Calculated properties

hybrid DFT (HSE06) gives TiPdNiGa intermetallic (No. 216) a density of electronic states g(E) within roughly 0.2 eV on either side of the Fermi level of 0.576 states/eV per atom and an average Fermi velocity of 4.252 10⁵ m/s. DFT (r2SCAN) predicts that CaPdRhGe$_2$ (calcium palladium rhodium germanide) (No. 119) has an electron-phonon resistivity at 300 K of 25.0 micro-ohm cm. DFT (LDA) gives NbIrPb (F-43m) a formation energy of -0.16 eV/atom. r²SCAN+D3(BJ) predicts that ordered Ta$_{2.5}$Nb$_{0.5}$Si$_2$ (No. 83) has a mean atomic volume of 15.5 Å3/atom. Stillinger-Weber (force field) predicts that CdZn3Se2Te2 (Cm) has a lowest optical-branch frequency at the BZ center (negative for an imaginary mode) of 71.05 1/cm. MVS predicts that Pd$_3$Ag intermetallic (No. 221) (-2.25% biaxial strain parallel to (001)) has a calculated E$_{gap}$ of 0.00 eV. DFT (r2SCAN) gives WGe$_5$C$_6$ (No. 21) (3 GPa) a longest Ge–neighbour distance in the first coordination sphere of 2.001 angstrom and a volumetric strain of -1.585 %. DFT (r2SCAN) predicts that VMnRu2 (P4/mmm) has a density of electronic states g(E) within roughly 0.2 eV on either side of the Fermi level of 0.520 states/eV per atom, an average Fermi velocity of 3.868 10⁵ m/s, a spin polarization around the Fermi energy of 47.63 % and a largest local magnetic moment (spin contribution) of 3.588 μ_B. DFT-PBEsol predicts that AgZn$_2$AlO$_4$ (silver zinc aluminum oxide) (No. 121) (remark: doubtful: the gap is so narrow that the bands may be inverted) has a conduction-band effective mass of 0.21 m0. DFT-PBEsol gives KLiHgSe$_2$ (potassium lithium mercury selenide) (No. 119) a direction-averaged hole mass m$_h$ (harmonic mean) of 0.193 m0, a G$_{Hill}$ of 10.33 GPa, a Hill-averaged Young's modulus of 27.29 GPa, a second-order elastic constant C$_{11}$ of 58.22 GPa and a second-order elastic constant C$_{12}$ of 8.87 GPa. DFT-PBEsol predicts that SnGeSi6 (Pmm2) (at 1 GPa) has a lowest optical-branch frequency at the BZ center (negative for an imaginary mode) of 67.05 1/cm. DFT (r2SCAN) gives RbTlSe (rubidium thallium selenide) (No. 160) a formation energy of -0.87 eV/atom. Measurements on unstrained ZrNi2Si2 (I4/mmm) find a volume of 13.61 Å³/atom (diffraction). DFT (LDA) predicts that ZrNi$_2$Si$_2$ (zirconium nickel silicide) (No. 139) (+1.2% biaxial strain parallel to (001)) has a mean atomic volume of 13.3 Å3/atom. DFT (r2SCAN) predicts that CaMgPd$_2$Ge$_2$ (calcium magnesium palladium germanide) (No. 164) has a mean atomic volume of 18.9 Å3/atom. DFT-PBEsol predicts that ZrTiTa2Nb4Ge4 (I4mm) has a calculated E$_{gap}$ of 0.00 eV. DFT (r2SCAN) predicts that ordered Ba$_{0.5}$Ca$_{0.5}$Mg$_2$SbBi (No. 8) has a static dielectric constant of 16.5. Measurements on MgTe (F-43m) find a band gap of 3.67 eV (2 K). DFT (LDA) predicts that MgTe (magnesium telluride) (No. 166) has a calculated E$_g$ (direct) of 1.973 eV. DFT-PBEsol gives In$_2$AgNaS$_2$Te$_2$ (No. 5) a lowest optical-branch frequency at the BZ center (negative for an imaginary mode) of 35.93 1/cm. DFT-PBEsol gives Ga$_5$N$_3$PAs (No. 44) a calculated E$_{gap}$ of 0.00 eV. HSE06+D3 predicts that In$_2$Mg$_2$S$_2$Se$_3$ (No. 164) has a theoretical density of 4.382 g cm⁻³, a nearest-neighbor distance averaged over all atoms of 2.518 angstrom, an a-axis length of 3.953 angstrom, a lattice constant c of 16.22 angstrom and a mean distance d$_{avg}$ of the 4 nearest atoms from the In site of 2.550 angstrom. DFT (r2SCAN) gives SrMgTl$_2$Cl$_6$ (strontium magnesium thallium chloride) (No. 148) a calculated E$_g$ (direct) of 4.772 eV. DFT (LDA) predicts that NaLaSe$_2$ (sodium lanthanum selenide) (No. 166) has a mean atomic volume of 26.9 Å3/atom. PET-OMAD-S (machine-learned potential) predicts that W$_2$IrRh intermetallic (No. 123) has a mean atomic volume of 14.6 Å3/atom. hybrid DFT (HSE06) gives FeGaGe (iron gallium germanide) (No. 216) a mean atomic volume of 14.6 Å3/atom. DFT-PBEsol predicts that η-Ti3N2 (R-3m) has a mean atomic volume of 10.9 Å3/atom. Experimentally, PtS2Cl6 (P-1) has a = 4.339, b = 6.821, c = 8.174 Å (on the paper's own axes). r²SCAN+D3(BJ) gives PtS$_2$Cl$_6$ (No. 2) an a-axis length of 4.943 angstrom, a b of 6.017 angstrom, a lattice constant c of 7.992 angstrom, a theoretical density of 3.474 g cm⁻³, a nearest-neighbor distance averaged over all atoms of 2.120 angstrom and a min. Pt–1NN distance of 2.265 angstrom. hybrid DFT (HSE06) gives Mn$_2$FePb intermetallic (No. 123) (remark: doubtful) a compression modulus of 70 GPa. DFT-PBEsol predicts that LaPdSi (lanthanum palladium silicide) (No. 109) (uniaxial strain ∥ [110]: +2.25%, transverse dimensions constant) (remark: without LO-TO splitting) has a highest phonon wavenumber at q = 0 (without LO–TO splitting) of 311 1/cm. EV93 gives Fe$_2$Na$_2$OTe$_2$ (No. 139) a magnetization M of 1.14 Bohr magnetons per atom. BEEF-vdW predicts that InBiO$_2$S (No. 99) (remark: doubtful) has a conduction-band effective mass of 0.41 m0. hybrid DFT (HSE06) gives Ga$_2$ZnSiN$_4$ (No. 121) (fixed ZnGa$_2$GeN$_4$ cell) a calculated E$_{gap}$ of 3.55 eV. optB86b-vdW predicts that RuO2 (P42/mnm) (+0.5% uniaxial strain along [100]) has a density of electronic states g(E) within roughly 0.2 eV on either side of the Fermi level of 0.591 states/eV per atom.